Calculated properties

Calculations on Ni2PdPt (space group C2/m) with SevenNet-l3i5 (machine-learned potential) (remark: without LO-TO splitting) yield a highest optical phonon frequency at Γ of 246 cm-1.

Measurements on CrN (Fm-3m) find an ordered moment of 2.4 μB (for Cr, in the orthorhombic phase below the Néel point, by neutron diffraction). With HSE06, we obtain for rock-salt CrN (space group Fm-3m) (remark: not the ground state) a largest local magnetic moment (spin contribution) of 2.846 μ_B.

Calculations on InAuAsBr (space group P3m1) (at the lattice parameters of AuInAsI) with rSCAN yield an electronic density of states near the Fermi level (within about 0.2 eV) of 0.536 states/eV per atom and an average Fermi velocity of 3.220 10⁵ m/s.

Calculations on MgCl2 (space group P42/mnm) ((001) biaxial strain, ε = +1%) with PBE+D3 yield a reciprocal of the direction-averaged inverse hole effective mass of 1.549 mₑ, an energy difference ΔE with respect to the unstrained lattice of 0.888 meV atom⁻¹ and a ⟨σ_∥⟩ (tension positive) of 0.622 GPa.

With PBE, we obtain for Cu3Pd2 (space group P4/mmm) (remark: doubtful) an electronic density of states near the Fermi level (within about 0.2 eV) of 0.399 states/eV per atom.

As measured, BN (hexagonal (layered), P63/mmc) has a smallest direct gap of 6.42 eV (film, 300 K, photocurrent excitation spectroscopy). With HSE06, we obtain for c-BN (+3% [111] uniaxial strain) a calculated direct band gap of 9.602 eV.

With PBE, we obtain for MoSSe (space group P-3m1) (remark: doubtful: it includes the strain energy of another functional's geometry) a total energy with respect to the P-6m2-ordered phase of -2.227 meV atom⁻¹.

Calculations on Ti3CN2 (space group P-3m1) with r2SCAN (remark: without LO-TO splitting) yield a highest optical phonon frequency at Γ of 659 cm-1.

With RPBE, we obtain for In2GaN3 (space group Cc) a total energy with respect to the Imm2-ordered phase of -4.720 meV atom⁻¹.

With LDA, we obtain for Mg2GeSiN4 (space group Pc) an E_f of -1.21 eV atom⁻¹.

Calculations on TiZrCaPbO6 (space group F-43m) with PBE yield an average volume per atom of 13.2 Å³/atom.

With r2SCAN, we obtain for YAlO3 (space group R-3c) (started as R3c) a total-energy difference E − E_R-3c of 0.00 meV atom⁻¹.

With GFN1-xTB (tight binding), we obtain for Ge3C (space group P-6m2) a softest optical mode frequency at q = 0 (negative if unstable) of 43.90 cm-1.

Measurements on unstrained RbI (Fm-3m) find a band gap of 5.8 eV. Calculations on CsCl-type RbI ((001) biaxial strain, ε = +1%) with PW91 yield a calculated direct band gap of 3.726 eV.

With PET-MAD-S 1.6 (machine-learned potential), we obtain for InF3 (space group R-3c) (under an applied pressure of 15 GPa) (remark: without LO-TO splitting) a highest optical phonon frequency at Γ of 631 cm-1.

Calculations on PtPdAu6 (space group P4/mmm) with MACE-MPA-0 (machine-learned potential) yield an average volume per atom of 17.4 Å³/atom.

As measured, TaLuO4 (P2/c) at ambient pressure has a volume of 11.92 Å³/atom (diffraction). Calculations on TaLuO4 (space group P-4m2) (under an applied pressure of 1.5 GPa) with PBEsol yield an average volume per atom of 10.8 Å³/atom.

Calculations on MoW2S9 (space group Cmmm) with PET-MAD-S 1.6 (machine-learned potential) yield a softest optical mode frequency at q = 0 (negative if unstable) of -119.3 cm-1.

With r2SCAN, we obtain for a 2D slab of CdF2 a nearest-neighbor distance averaged over all atoms of 2.256 Å, a vertical distance between the top and bottom atoms of 1.970 Å, a unit-cell parameter a of 3.516 Å and a mean bond length between the F site and its 3 nearest neighbours of 2.256 Å.

Calculations on a sheet of ZrTiSnTe6 with r2SCAN+rVV10 yield an electronic density of states near the Fermi level (within about 0.2 eV) of 0.321 states/eV per atom.

With rev-vdW-DF2, we obtain for SnSiO4 (space group Cmmm) (+2.25% shear, axes [001] and [010]) an electron band mass of 0.24 mₑ.

Calculations on Li4AsH (space group I41/a) (-2.25% [001] uniaxial strain) with PBEsol yield a unit-cell parameter a of 5.372 Å, a cell length c of 12.21 Å, a density of 1.955 g/cm^3, a nearest-neighbor distance averaged over all atoms of 1.975 Å, a shortest center-to-vertex distance in the H coordination polyhedron of 1.867 Å and a maximum first-shell bond length around hydrogen of 1.867 Å.

With PBEsol, we obtain for SnTiSi2O8 (space group Pmmm) a calculated E_gap of 1.42 eV.

Calculations on AgAu (space group P63/mmc) (at the lattice parameters of AuSn) with PBE yield a calculated E_gap of 0.00 eV.